Calculated properties

fcc Cu / WC (remark: doubtful) / shear modulus (Hill average) 60.13 GPa / Young's modulus (Hill average) 162.0 GPa / elastic constant C11 217.8 GPa / elastic constant C12 155.8 GPa / elastic constant C44 93.51 GPa / Poisson's ratio (Hill average) 0.347; vs lab value: shear modulus 48 GPa (polycrystal, 293 K), Young's modulus 117 GPa (bulk material), C11 168.4 GPa (cubic, single crystal, 298 K), C12 121.4 GPa (cubic, single crystal, 298 K), C44 75.4 GPa (cubic, single crystal, 298 K), Poisson's ratio 0.35 (298 K)
tungsten molybdenum rhenium sulfide WMo2ReS8 (space group Imm2) / PBE+D3(BJ) / density of states within about 0.4 eV of the Fermi level 0.239 states/eV per atom
ordered WTe1.5S0.5, atomically thin sheet / PBEsol (remark: doubtful) / electron affinity 3.89 eV
CdHgSe2 (space group R3m) / HSE06 / calculated smallest direct gap 0.578 eV
intermetallic MoCu (space group R-3m) / PBE / density of states within about 0.2 eV of the Fermi level 0.751 states/eV per atom / mean Fermi velocity 5.699 10⁵ m/s
ordered Ga0.5Al0.5N (space group P3m1) / PET-OMAD-S (machine-learned potential) / volume 10.9 Å³/atom
Te (space group Pm-3m) / LDA / volume 30.4 Å³/atom; vs lab value: Te (P3121): volume 34.00 Å³/atom (diffraction)
ordered Mg0.5Zn0.5Se (space group P3m1), +1% uniaxial strain along [1-100] / PBE / static dielectric constant 9.1
intermetallic NaPb (space group P4/mmm) / PBE+D3 / lowest optical phonon at the zone centre (negative if imaginary) 105.9 cm⁻¹
h-BN, -1.5% biaxial strain in the (0001) plane / LDA / volume 8.5 Å³/atom; vs lab value: unstrained BN (P63/mmc): volume 9.04 Å³/atom (diffraction)
ordered CdS0.5Te0.5 (space group P3m1) / PBEsol / lowest optical phonon at the zone centre (negative if imaginary) 29.10 cm⁻¹
palladium selenide Pd7Se2 (space group P2_1/c), -3.6% biaxial strain in the (010) plane / r²SCAN / volume 15.5 Å³/atom; vs lab value: unstrained Pd7Se2 (P21/c): volume 15.46 Å³/atom (diffraction)
ordered Zr1.5Ti0.5N (space group Imma), Ima2 order / revTPSS / density of states within about 0.4 eV of the Fermi level 0.518 states/eV per atom
In2GaNAs2 (space group I-4m2) / PBE (remark: doubtful) / shear modulus (Hill average) 32.12 GPa / Young's modulus (Hill average) 83.36 GPa / elastic constant C11 120.6 GPa / elastic constant C12 35.51 GPa / elastic constant C13 53.42 GPa / elastic constant C33 92.92 GPa
sodium lithium telluride NaLiTe (space group P4/nmm) / PBEsol / mean electron effective mass 0.20 m_e
hafnium tungsten nitride HfWN2 (space group Ama2) / rSCAN (remark: doubtful: it includes the strain energy of another functional's geometry) / formation energy -1.19 eV/atom
indium gallium aluminum arsenide In2GaAlAs4 (space group P3m1) / PBEsol / volume 26.1 Å³/atom
α-Co, +1.6% biaxial strain in the (0001) plane / AM05 (remark: doubtful) / energy relative to the unstrained cell 8.419 meV/atom
ordered Sn0.0625Si0.4375Ge0.5 (space group P-4m2), at 6 GPa / PBEsol / lattice constant a 3.879 Å / lattice constant c 21.92 Å / density 4.513 g/cm³ / mean distance to the nearest neighbour 2.363 Å / shortest distance from Sn to its first shell of neighbours 2.524 Å / longest distance from Sn to its first shell of neighbours 2.524 Å
CoP4 (space group Immm), at 12 GPa / SCAN / calculated band gap 0.00 eV
copper oxide CuO (space group P4_2/mmc), +4.5% shear strain between [110] and [001] / PBE / mean distance to the nearest neighbour 1.952 Å / shortest distance from Cu to its first shell of neighbours 1.952 Å / longest distance from Cu to its first shell of neighbours 1.965 Å
MnAuNiIn (space group P-43m) / PBEsol / formation energy -0.01 eV/atom
2H delafossite InCuO2 / PBEsol / formation energy -1.19 eV/atom
titanium tantalum nitride Ti2TaN3 (space group Immm) / PBEsol / formation energy -1.70 eV/atom
ZrGeO4 (space group Cmmm) / PBE / hole mass (harmonic mean over directions) 1.708 m_e
IrNiGe2 (space group Pmn21) / PBEsol / volume 14.4 Å³/atom
MnSc2S4Cl2 (space group I4/mmm) / r²SCAN+rVV10 / net magnetic moment 0.33 μB/atom
copper manganese antimonide CuMnSb (space group I-4m2), +2% biaxial strain in the (100) plane / r²SCAN / net magnetic moment 0.00 μB/atom
intermetallic PtNi3Ga4 (space group Cmmm) / PBEsol (remark: without LO-TO splitting) / highest zone-center phonon frequency 252 cm-1
PbS, sheet / HSE06@PBE / electron affinity 2.70 eV
FeSr2O3Cl (space group P4/nmm), +3% uniaxial strain along [110] / PET-OMat-S (machine-learned potential) / volume 16.7 Å³/atom; vs lab value: unstrained FeSr2O3Cl (P4/nmm): volume 15.72 Å³/atom (diffraction)
cubic PbKCl3 / PBEsol / volume 35.0 Å³/atom